| crystal | symmetry | measured | theory | remark | calculated band gap Eg [eV] |
|---|---|---|---|---|---|
| YTaON2 | Ama2 | YTaON2 (alloy, Pnma): band gap = 2.1 eV (diffuse reflectance) | TASK | - | 1.63 |
| KLuO2 | R-3m | - | DFT-HSE06 | - | 5.45 |
| La3Si6N11 | P4bm | - | DFT-HSE06 | - | 4.28 |
| rocksaline MgWN2 | - | - | DFT-HSE06 | - | 1.59 |
| BaZnTiSe4 | P4/nbm | - | r2SCAN+rVV10 | - | 1.94 |
| Pt11Zn5 | P2/m | - | DFT-r2SCAN | - | 0.00 |
| Ca26PoS27 | I4/mmm | - | DFT-r2SCAN | - | 1.05 |
| Cu3PSe2S2 | Pmn2_1 | - | DFT-HSE06 | - | 1.59 |
| LiAl3B2O8 | Pmc21 | - | DD-r2SCANH | - | 10.73 |
| YSbO3 | R-3 | - | HSE06+D3 | - | 4.36 |
| Cs2PO3 | C2/m | - | DFT-r2SCAN | - | 4.31 |
| ScGaO3 | P6_3cm | - | DFT-HSE06 | - | 4.99 |
| CaMg2Al20 | P4/nmm | - | DFT-r2SCAN | - | 0.00 |
| NaGe2N3 | Imm2 | - | DFT-HSE06 | - | 2.50 |
| SrLaH5 | P4/mmm | - | DFT-r2SCAN | - | 0.00 |
| BaLu2Se4 | Pnma | - | DFT-HSE06 | - | 2.08 |
| Rb2SiS3 | C2/m | - | an optimally tuned hybrid with spin-orbit coupling | - | 5.25 |
| V3AlN | Cmcm | - | DFT-r2SCAN | - | 0.00 |
| RbICl | I4/mmm | - | DFT-HSE06 | - | 2.83 |
| Sr2Sb | I4/mmm | - | DFT-r2SCAN | - | 0.00 |
| InIO5 | C2/m | - | HSE06+D3 | - | 3.53 |
| Cs2LiAlCl6 | P-3m1 | - | DFT-HSE06 | - | 6.23 |
| TlZrTeSe | P3m1 | - | r2SCAN+rVV10 | - | 0.00 |
| CsNO2 | P3_121 | - | DFT-HSE06 | - | 4.13 |
| RhTeCl | P-3m1 | RhTeCl (Cm): band gap = 0.7 eV (295 K, transmission EELS onset) | r2SCAN+rVV10 | - | 0.84 |
| Ga3AlSe4 | P3m1 | - | DFT-HSE06 | - | 1.81 |
| BaPt | Pm-3m | - | r2SCAN+rVV10 | - | 0.00 |
| NiGa | P2_13 | - | DFT-r2SCAN | - | 0.00 |
| Cu3Ta7O19 | P6_3/m | - | DFT-HSE06 | - | 2.45 |
| Ho2NiAgSb2 | P-4m2 | - | DFT-PBEsol | 4f levels left out | 0.00 |
| La2LuScO6 | R3 | - | DFT-HSE06 | - | 6.00 |
| delafossite YCuO2 | R-3m | YCuO2 (phase not stated): optical gap = 3.5 eV | DFT-HSE06 | - | 3.92 |